In₈Se₇S (Cm, no. 8) by MACE-MPA-0+D3(BJ) (machine-learned potential) -> mean atomic volume 29.8 Å³/atom
FeCrSb₈ (C2/c, no. 15) by PBE -> calculated Eg sampled on the k-grid (possibly larger than the full-zone gap, set to 0 when less than 0.1 eV) 0.00 eV
kappa-AlFe₃C, under biaxial strain of -0.75% in the (110) plane by PBEsol -> mean atomic volume 10.1 Å³/atom
GeBi₂Te₄, sheet, both in-plane lattice constants changed by +3% by PBE (remark: doubtful) -> ionization potential 4.75 eV
Cu (copper) by PBEsol -> mean density of states in a window of roughly ±0.2 eV centred on EF 0.296 states/eV per atom, average band velocity magnitude at EF 10.98 10⁵ m/s, VRH shear modulus G 59.02 GPa, Hill Young's modulus EH 158.3 GPa, elastic constant C11 206.1 GPa, elastic constant C12 146.0 GPa; vs observed: shear modulus = 48.3 GPa (293 K, 99.9% purity), Young's modulus = 117 GPa (hard temper), C11 = 168 GPa (fcc, single crystal), C12 = 123 GPa (fcc, single crystal, 298 K)
MoKS₂ (P-1, no. 2), [100] axis strained uniaxially by -1% by PBEsol -> me* 0.53 m_0
PdSrBaO₃ (Imm2, no. 44) by PBEsol -> calculated electronic band gap 0.34 eV
Cu₂ClI (P4mm, no. 99) by PBE+D3(BJ) -> hole effective mass (harmonic mean over directions) 0.653 m_0, VRH shear modulus G 10.41 GPa, Hill Young's modulus EH 27.44 GPa, elastic constant C11 61.02 GPa, elastic constant C12 13.46 GPa
GeC7 (P-43m), +0.5% biaxial strain in the (001) plane by PBE -> hole effective mass (harmonic mean over directions) 0.347 m_0, E_strain 0.366 meV atom⁻¹, half-trace of the in-plane stress tensor (compression negative) 3.705 GPa
rock-salt silver(I) bromide, at p = 1 GPa by GFN1-xTB (tight binding) -> mean atomic volume 24.7 Å³/atom; vs observed: AgBr (Fm-3m) at ambient pressure: volume = 24.04 Å³/atom (diffraction)
InGaZnO₄ (IGZO) (R3m, no. 160) by PBE -> hole effective mass (harmonic mean over directions) 1.011 m_0
Mo2S3Se, sheet, +1% biaxial strain in its plane by vdW-DF-cx (remark: doubtful) -> hole effective mass (harmonic mean over directions) 0.599 m_0
Hg3STe2 (P3m1), +1.5% uniaxial strain along [0001], other dimensions held by HSE06 -> calculated electronic band gap 0.00 eV
TiV2TaO8 (Pm) by LDA -> net spin moment 0.25 Bohr magnetons per atom
Mo₂Ta₂CN₃ (P4/mmm, no. 123), at p = 8 GPa by PBE (remark: doubtful) -> mean density of states in a window of roughly ±0.2 eV centred on EF 0.603 states/eV per atom
4H-SiC (P63mc), at 4 GPa by PBEsol (remark: without LO-TO splitting) -> top zone-centre optical mode 927 cm-1; vs observed: SiC (3-layer polytype, F-43m) at ambient pressure: highest zone-centre phonon = 795 cm⁻¹ (Raman)
CsCl-type cobalt monosilicide by rSCAN -> mean density of states in a window of roughly ±0.2 eV centred on EF 0.273 states/eV per atom, average band velocity magnitude at EF 4.622 10⁵ m/s, spin polarization near the Fermi level -27.32 %, largest single-site spin moment (m_max) 0.978 μB
LuH₂ (lutetium dihydride) (Fm-3m, no. 225), lattice parameters set to LaH₂ values by rev-vdW-DF2 -> elastic constant C44 21.71 GPa, VRH Poisson's ratio -0.030, polycrystalline longitudinal sound velocity 2.674 km s⁻¹, polycrystalline transverse sound velocity 1.918 km s⁻¹, θD^el 250.7 K
NbGaC₂ (P3m1, no. 156) by revPBE -> heat of formation 0.35 eV per atom
alpha-LiH₂N (I-4, no. 82), -4.5% (110) biaxial strain, out-of-plane dimension fixed by PBEsol (remark: doubtful: two programs disagree under PBEsol) -> hole effective mass (harmonic mean over directions) 4.061 m_0
Ca₃S₂Se (P-6m2, no. 187) by SCAN -> heat of formation -2.33 eV per atom
VInSe₄ (P2/m, no. 10) by PBE+D3(BJ) -> net spin moment 0.07 Bohr magnetons per atom
CuCdO₂ (P4/mmm, no. 123) by MACE-MPA-0 (machine-learned potential) -> heat of formation -0.83 eV per atom
AgLaOTe (P3m1, no. 156) by SevenNet-l3i5+D3(BJ) (machine-learned potential) (remark: without LO-TO splitting) -> top zone-centre optical mode 334 cm-1